Calculated properties

According to r2SCAN+U, lithium iron fluoride (Li₄Fe₃F₁₂) (space group P1) has an atomic volume of 11.0 Å³/atom.
At the r2SCAN meta-GGA level, niobium fluoride (NbF₄) (space group I4/mmm) shows an atomic volume of 13.6 Å³/atom.
According to r2SCANh, monoclinic BaBiO₃ (space group C2/m) has an atomic volume of 16.4 Å³/atom. Experimentally, BaBiO3 (C2/m) has a volume of 16.35 Å³/atom (diffraction).
According to DFT (PBE), intermetallic Pt₃Ga (space group P4/mbm) has an atomic volume of 15.3 Å³/atom. In experiments on it, the volume is 14.76 Å³/atom (diffraction).
According to r2SCAN+rVV10, cesium lutetium oxide (CsLuO₂) (space group I4̄2d) has an atomic volume of 22.1 Å³/atom.
At the r2SCAN meta-GGA level, sodium titanium vanadium oxide (NaTi₂VO₆) (space group Amm2) shows an atomic volume of 12.3 Å³/atom.
At the r2SCAN+U level, Li2NiO2F (space group C2/m) shows an atomic volume of 8.2 Å³/atom.
At the HSE06 hybrid DFT level, Mg₄TiSi₃O₁₂ (space group P1) shows an atomic volume of 10.5 Å³/atom.
According to r2SCAN meta-GGA, gamma-Be₂(BO₃)F has an atomic volume of 10.1 Å³/atom. Experimentally, Be2(BO3)F (C2/c) has a volume of 10.13 Å³/atom (diffraction).
At the r2SCAN meta-GGA level, chromium plutonium oxide (Cr₂PuO₇) (space group Cmc2₁) shows an atomic volume of 11.7 Å³/atom.
According to r2SCAN meta-GGA, sodium titanium oxide (Na₂TiO₃) (space group C2/c) has an atomic volume of 10.6 Å³/atom.
According to r2SCAN meta-GGA, lutetium magnesium niobium nitride (LuMg₂NbN₄) (space group C2/c) has an atomic volume of 11.3 Å³/atom.
At the r2SCAN+U level, NaMnSbO4 (space group P4/nmm) shows an atomic volume of 12.9 Å³/atom.
According to r2SCAN meta-GGA, Sb₂O₃ (space group P4₁2₁2) has an atomic volume of 20.1 Å³/atom. Experiment gives Sb2O3 (Fd-3m) a volume of 17.17 Å³/atom (diffraction).
At the r2SCAN+rVV10 level, cesium rubidium oxide (CsRbO) (space group Pnma) shows an atomic volume of 25.2 Å³/atom.
According to r2SCAN meta-GGA, Tl2Hf(BO3)2 (space group R-3m) has an atomic volume of 14.4 Å³/atom.
According to r2SCAN+rVV10, Cs2Al5F17 (space group Immm) has an atomic volume of 14.0 Å³/atom.
At the r2SCAN meta-GGA level, Ag₃PO₄ (space group Ccc2) shows an atomic volume of 13.7 Å³/atom. In experiments on Ag3PO4 (P-43n), the volume is 13.68 Å³/atom (diffraction).
At the r2SCAN+rVV10 level, Hf₂TeBr₆ (space group P1̄) shows an atomic volume of 31.9 Å³/atom.
According to r2SCAN+U, CeIr4Os3O12 (space group P-1) has an atomic volume of 11.3 Å³/atom.
At the r2SCAN meta-GGA level, Ca3Fe2O5Cl2 (space group I4/mmm) shows an atomic volume of 14.4 Å³/atom.
At the r2SCAN+U level, barium gadolinium nickel oxide (BaGd₂NiO₅) (space group Immm) shows an atomic volume of 14.1 Å³/atom. As measured, it has a volume of 14.07 Å³/atom (diffraction).
According to r2SCAN meta-GGA, nickel scandium sulfide (Ni₃Sc₂S₆) (space group P3̄1m) has an atomic volume of 17.1 Å³/atom.
At the r2SCAN+U level, calcium iron oxide (CaFeO₃) (space group R3̄c) shows an atomic volume of 10.7 Å³/atom.
At the r2SCAN meta-GGA level, BaCd(CO₃)₂ (space group R3̄c) shows an atomic volume of 13.9 Å³/atom.
According to HSE06 hybrid DFT, barium calcium aluminum oxide (BaCaAl₄O₈) (space group Imm2) has an atomic volume of 13.2 Å³/atom.
At the r2SCAN+rVV10 level, Eu(PF₆)F (space group Cm) shows an atomic volume of 13.0 Å³/atom.
At the DFT (PBE) level, rubidium thallium iodide (RbTl₂I₃) (space group Fmmm) shows an atomic volume of 73.9 Å³/atom.
According to DFT (PBE), CsInSe2 (space group C2) has an atomic volume of 37.1 Å³/atom.
At the r2SCAN meta-GGA level, intermetallic TiCo₂Ni (space group P4/mmm) shows an atomic volume of 11.6 Å³/atom.
According to r2SCAN+rVV10, Cs4RaU3O12 (space group Fmm2) has an atomic volume of 20.6 Å³/atom.
According to r2SCAN+U+rVV10, Ca4CoO5 (space group R-3m) has an atomic volume of 12.7 Å³/atom.